First-principles data

bismuth sulfide (Bi₂S₃) [R3̄m], temperature: 300, bands: hse06, doping: 19
functional: Boltzmann transport with scattering in proportion to the density of states (r2SCAN's bands fitted to HSE06's, with spin-orbit coupling)
thermopower at n = 10¹⁹ cm⁻³ and T = 300 K with a scattering rate proportional to the density of states: -113 μV K⁻¹
Seebeck coefficient α at nh = 10¹⁹ cm⁻³ and T = 300 K with relaxation time τ ∝ 1/DOS: 203 μV K⁻¹

CaLaTc4Si4 [P4/mmm]
functional: a learned potential, Reuss's bound at 300 K, on a structure that the potential relaxed and DFT didn't
MLIP-predicted bulk modulus (Reuss average) at room temperature: 128.2 GPa

Ho-Mg-Au compound HoMgAu [P6̄2m], element: Mg
functional: r2SCAN, with a core hole
site-averaged magnesium 2p3/2 XPS binding energy calculated with a core hole: 48.83 eV
span of 2p3/2 XPS binding energies over all magnesium sites: 0.00 eV

Li-Hg-Zn compound Li₂HgZn [F4̄3m]
functional: r2SCAN+rVV10
photon-energy span of the optically clear window above the lowest-lying plasmon mode: 0.00 eV
photon-energy span of the hyperbolic band: 0.00 eV
metric chroma (C*): 12
CIE L*: 95
color coordinate a*: -3
b* component in CIE L*a*b* color space: 11

BiBr₂F [Cmcm]
functional: r2SCAN, of the electrons alone
refractive index anisotropy (Δn): 1.168
refr. index: 2.426

nickel bismuth iodide (Ni₄Bi₁₃I₆) [Immm]
functional: r2SCAN+rVV10, from the Fermi surface
average Drude plasma frequency: 2.38 eV

Sr-åkermanite (Sr₂MgSi₂O₇)
functional: r2SCAN, at 300 K with vibrations
vibrationally corrected r²SCAN volume at room temperature: 13.99 A^3/atom
expt.: volume = 13.81 Å³/atom (293 K, diffraction)

barium palladium silicide (Ba₄Pd₃Si₅) [R3]
functional: DFT-PBEsol
formation energy: -0.68 eV per atom

WNi4P16 [C2/c]
functional: DFT-r2SCAN
volume: 14.5 A^3/atom

AlTh₂SiN₅ [Ima2]
functional: DFT-HSE06
computed band-gap energy: 2.85 eV

Pb3UO6 [Pnma]
functional: DFT-r2SCAN
formation energy: -2.12 eV per atom

rock-salt RbI [Fm-3m]
functional: r2SCAN+rVV10
pressure derivative of the average refractive index (dn/dP): 35.53 10⁻³ per GPa
highest photoelastic stress coefficient: 21.74 per TPa
maximum M2 (longitudinal acoustic mode): 28.8 10⁻¹⁵ s³/kg